Computed values

[HSE06] monoclinic Pb₂Mg₂SeSTe₂ (space group Pm): volume = 27 Å³/atom
[LDA] cubic Ba₂MgSeO₆ (space group Fm-3m): volume = 12 Å³/atom
[PBEsol] Al2Sn2Se3S (space group Fmm2), -4.5% uniaxial strain along [010]: volume = 24 Å³/atom
[HSE06] NaNiCl3 (space group R-3): volume = 22 Å³/atom
[r2SCAN+rVV10] TiPt4 (space group I4/m): volume = 15 Å³/atom
[PET-OMAD-S (machine-learned potential)] rhombohedral ordered KBr₀.₅I₀.₅ (space group R-3m): volume = 39 Å³/atom
[LDA] orthorhombic Ca₂Ag₂Al (space group Immm): volume = 22 Å³/atom
[PET-OMat-S (machine-learned potential)] rhombohedral Ba₆MoWO₁₂ (space group R-3): volume = 19 Å³/atom
[HSE06+D3(BJ)] CdI2-type SiS₂ (space group P-3m1), +0.75% uniaxial strain along [11-20]: volume = 17 Å³/atom [expt.: unstrained SiS2 (I-42d): volume 21.34 Å³/atom (diffraction)]
[LDA] 2H-ScCuO₂ (space group P6₃/mmc), -1% uniaxial strain along [1-100]: volume = 12 Å³/atom [expt.: unstrained ScCuO2 (P63/mmc): volume 12.79 Å³/atom (300 K, diffraction)]
[MACE-MPA-0 (machine-learned potential)] tetragonal PbGe₉ (space group I-4m2): volume = 25 Å³/atom
[BLYP] rhombohedral TiNb₄ (space group R-3m): volume = 19 Å³/atom
[r2SCAN] orthorhombic Au₆LiAg (space group Cmmm), -1.5% uniaxial strain along [010]: volume = 17 Å³/atom
[LDA] hexagonal diamond Si (space group P63/mmc): volume = 20 Å³/atom [expt.: Si (Fd-3m): volume 20.02 Å³/atom (298 K, diffraction)]
[PET-OMat-S (machine-learned potential)] trigonal YGa₂Si₂ (space group P-3m1): volume = 20 Å³/atom
[PET-MAD-S 1.6 (machine-learned potential)] orthorhombic PtSn₄ (space group Ccce): volume = 24 Å³/atom [expt.: volume 23.39 Å³/atom (diffraction)]